1. S2Se4Sn2Ta (space group P3m1): hybrid DFT (HSE06) theoretical bandgap energy 0.0 eV
2. Pd6SbY (space group P4/mmm), uniaxial strain ∥ [001]: +2.4%: DFT (r2SCAN) density of states N(E) averaged over approximately EF ± 0.2 eV 0.424 states/eV per atom, strain energy 3.594 meV/atom, uniaxial stress (tension positive) 2.863 GPa
3. NbRh3 (space group P63/mmc): WC density of states N(E) averaged over approximately EF ± 0.2 eV 0.646 states/eV per atom
4. Cu4AgAl5 (space group P4/mmm), +2.4% uniaxial strain along [110]: DFT (LDA) density of states N(E) averaged over approximately EF ± 0.2 eV 0.314 states/eV per atom
5. 33R-silicon carbide: DFT (r2SCAN) volume per atom 10 Å3/atom; vs measured: SiC (P3m1): volume = 10.34 Å³/atom (diffraction)
6. NOCl (space group Pnma), at 2 GPa: rVV10 volume per atom 16 Å3/atom
7. Cu2HgS2SeSiTe (space group Cm): PBEsol+D3(BJ) (remark: doubtful: it includes the strain energy of another functional's geometry) E_form -0.3 eV per atom
8. Cs2K4I5Br (space group Amm2), +5.4% shear strain between [001] and [010]: DFT-PBEsol average electron effective mass 0.35 m0
9. C4Cl4S3 (space group P-1), +0.75% biaxial strain in the (001) plane: rVV10 strain energy 0.198 meV/atom, half-trace of the in-plane stress tensor (compression negative) 0.196 GPa
10. Fe3OsTa4 (space group P4/mmm): mBEEF (remark: doubtful: it includes the strain energy of another functional's geometry) E_form -0.2 eV per atom
11. NiV4 (space group Fmmm), at a pressure of 12 GPa: DFT (r2SCAN) volume per atom 12 Å3/atom
12. C3H6N8O (space group P21/c), at 4 GPa: PET-OMat-S+D3(BJ) (machine-learned potential) wavenumber of the lowest-lying optical phonon at the Brillouin zone centre (negative if imaginary) 57.40 cm^-1